{"compound": "ordered In₀.₇₅Ga₀.₂₅Te₀.₂₅Se₀.₇₅", "space_group": "No. 156", "system": "+1.2% biaxial strain in the (0001) plane", "method": "LDA", "calculated E_gap [eV]": 0.00}
{"compound": "ilmenite silver metaantimonate", "experiment": "band gap 2.5 eV (ilmenite, ceramic, 300 K, spectroscopic ellipsometry)", "method": "r2SCAN+rVV10", "calculated E_gap [eV]": 0.52}
{"compound": "InGaAsSb", "space_group": "Pmm2", "system": "+0.75% biaxial strain in the (010) plane", "method": "LDA", "calculated E_gap [eV]": 0.00}
{"compound": "NiMnAsBr", "space_group": "No. 156", "system": "at 4 GPa", "method": "PBEsol", "calculated E_gap [eV]": 0.00}
{"compound": "CuIrSbAs", "space_group": "No. 156", "method": "PBEsol", "calculated E_gap [eV]": 0.00}
{"compound": "moschelite (dimercury diiodide)", "system": "at 2 GPa", "experiment": "HgI (I4/mmm): band gap 2.37 eV (at 300 K, by optical absorption, on a single crystal)", "method": "PBE0@PBE", "calculated E_gap [eV]": 2.25}
{"compound": "zirconium(IV) selenide", "system": "sheet, +1.2% uniaxial strain along a shortest lattice vector", "method": "PBE0@PBE", "calculated E_gap [eV]": 1.90}
{"compound": "Mg4SeTe3", "space_group": "P3m1", "method": "vdW-DF-cx", "calculated E_gap [eV]": 2.19}